Computed values

We ran r2SCAN+D4 on AlTi4N3 MAX phase and found that its isotropic shear modulus is 167 GPa, its tensile modulus (isotropic) is 399 GPa, its isotropic Poisson's ratio is 0.192, its stiffness matrix element C11 is 445 GPa, its stiffness matrix element C12 is 109 GPa and its stiffness matrix element C13 is 109 GPa. As measured, it has a shear modulus of 127 GPa, a Young's modulus of 310 GPa (polycrystal, under 1 vol% TiN) and a Poisson's ratio of 0.22 (polycrystal, 295 K, ultrasonic pulse-echo). When NaGe3P3 [Pmc2_1] (at the r²SCAN equilibrium geometry) is calculated with CAM-B3LYP, the calculated VBM–CBM gap is 4.36 eV. Experiment gives it a band gap of 2.06 eV (powder, diffuse reflectance).